Calculated properties

## Pb2GaTaN4 (P4mm), at 3 GPa
PBEsol results
cell parameter a: 3.871 Å
c-axis lattice parameter: 7.639 Å
density: 10.46 g/cm^3
average nearest-neighbor distance: 2.043 Å
shortest Pb nearest-neighbour distance: 2.234 Å
maximum first-shell Pb–neighbour separation r_max: 2.384 Å

## CuAlC2O6 (R-3), -0.75% biaxial strain in the (0001) plane
PBEsol results
strain energy per atom: 0.935 meV atom⁻¹
average of the two in-plane principal stresses (tension taken as positive): -2.227 GPa

## HfO2 (I41/amd)
r2SCAN results
volume per atom: 29.8 A^3/atom
experimental value: HfO2 (P21/c): volume = 11.53 Å³/atom (diffraction)

## Zn₂AsI (#187), P = 1 GPa
PBEsol results
volume per atom: 21.4 A^3/atom

## PbCdTeSe (#187)
rev-vdW-DF2 results
volume per atom: 38.5 A^3/atom

## NiPt₈Fe₇ (#65), -1% biaxial strain parallel to (001)
PBEsol results
magnetic moment: 1.45 μB per atom

## VAlO₄ (#88)
B3LYP results
calculated VBM–CBM gap: 3.59 eV

## WNbTe₄, freestanding sheet, uniaxial strain of +1.5% in the sheet plane, transverse to the shortest primitive vector
PBEsol results
E_vac − EF: 5.00 eV